Within DFT-PBE, ZnSnO$_3$ (space group No. 12) is found to have an average volume per atom of 14.2 Å³/atom.
Within CHGNet 0.3.0 (machine-learned potential), TiVMo$_2$O$_8$ (space group No. 2) (remark: doubtful: it relaxed to a cell whose proportions differ from the given one's by over 8%) is found to have an average volume per atom of 11.4 Å³/atom.
In3PAsSb (space group Imm2) was studied in DFT-r2SCAN, where its average volume per atom equals 29.6 Å³/atom.
Within DFT-PBEsol, Pb$_4$Sn$_4$S$_4$TeSe$_3$ (space group No. 160) is found to have an average volume per atom of 26.4 Å³/atom.
MnCo$_2$Pd$_3$Ni$_6$ (space group No. 6) was studied in PET-OMat-S (machine-learned potential), where its average volume per atom equals 12.3 Å³/atom.
Experiment gives CaCN2 (R-3m) a volume of 14.54 Å³/atom (diffraction). CaCN2 (space group R-3m) was studied in DFT-r2SCAN, where its average volume per atom equals 14.6 Å³/atom.
Mg$_5$CdSeTe$_5$ (space group No. 8) was studied in MACE-MPA-0+D3(BJ) (machine-learned potential), where its average volume per atom equals 32.2 Å³/atom.
monoclinic Ta2MoCN2 (space group #6) was studied in PET-MAD-S 1.6 (machine-learned potential), where its average volume per atom equals 11.4 Å³/atom.
Fe$_2$Co$_3$Al (space group No. 123) was studied in PET-OMat-S (machine-learned potential), where its average volume per atom equals 11.6 Å³/atom.
Al$_2$NP (space group No. 160) was studied in PET-OMat-S (machine-learned potential), where its average volume per atom equals 15.2 Å³/atom.
SiGeO4 (space group P1) was studied in r2SCAN+D3(BJ)-ATM, where its average volume per atom equals 17.6 Å³/atom.
ThCr2Si2-type LaPd$_2$As$_2$ was studied in MACE-MPA-0 (machine-learned potential), where its average volume per atom equals 19.7 Å³/atom.
In experiments on BiVO4 (I41/amd), the volume is 14.63 Å³/atom (diffraction). dreyerite (BiVO$_4$) was studied in PET-OMat-S (machine-learned potential), where its average volume per atom equals 14.9 Å³/atom.
Within MACE-MPA-0 (machine-learned potential), GaAl$_2$PAs$_2$ (space group No. 119) is found to have an average volume per atom of 22.5 Å³/atom.
Within DFT-PBEsol, SnSi7 (space group C2/m) is found to have an average volume per atom of 21.6 Å³/atom.
Within DFT-PBE, RhCu (space group P-6m2) is found to have an average volume per atom of 13.3 Å³/atom.
Within MACE-MPA-0 (machine-learned potential), BaCaTiNbO$_6$ (space group No. 47) is found to have an average volume per atom of 13.1 Å³/atom.
Within DFT-PBE, Cd$_2$SnS$_3$ (space group No. 11) is found to have an average volume per atom of 22.1 Å³/atom.
Ga4TeSeS2 (space group Pm) was studied in PET-OMAD-S (machine-learned potential), where its average volume per atom equals 25.6 Å³/atom.
In3GaSb2N2 (space group Pm) was studied in DFT-PBEsol, where its average volume per atom equals 22.2 Å³/atom.
Experiment gives MgSiP2 (I-42d) a volume of 20.65 Å³/atom (diffraction). chalcopyrite MgSiP2 (space group I-42d) was studied in PET-OMat-S (machine-learned potential), where its average volume per atom equals 21.2 Å³/atom.
InSc2GaO6 (space group R3) was studied in DFT-PBEsol, where its average volume per atom equals 11.4 Å³/atom.
In the lab, BN (F-43m) shows a volume of 5.91 Å³/atom (diffraction). BN (space group No. 187) was studied in rev-vdW-DF2, where its average volume per atom equals 8.8 Å³/atom.
CdHg4S5 (space group R3m) was studied in Stillinger-Weber (force field), where its average volume per atom equals 25.1 Å³/atom.
In$_2$TeSe (space group No. 160) was studied in MACE-MPA-0+D3(BJ) (machine-learned potential), where its average volume per atom equals 32.4 Å³/atom.
Cs$_2$AgBi (space group No. 63) was studied in DFT-PBEsol, where its average volume per atom equals 41.6 Å³/atom.
YZnSiN$_3$ (space group No. 9) was studied in DFT-r2SCAN, where its average volume per atom equals 12.4 Å³/atom.
Within DFT-PBE, SrCaBrCl$_3$ (space group No. 160) is found to have an average volume per atom of 28.8 Å³/atom.
Fe$_3$Co$_3$Pd$_2$PtNi$_3$ (space group No. 6) was studied in EAM (force field), where its average volume per atom equals 12.1 Å³/atom.
Within DFT-PBE, ZrTi3 (space group Imm2) is found to have an average volume per atom of 18.9 Å³/atom.
SnSi5Ge2C4 (space group Pm) was studied in PET-MAD-S 1.6 (machine-learned potential), where its average volume per atom equals 15.0 Å³/atom.
Mn3Al (space group Fm-3m) was studied in SevenNet-l3i5 (machine-learned potential) (remark: not the ground state), where its average volume per atom equals 11.6 Å³/atom.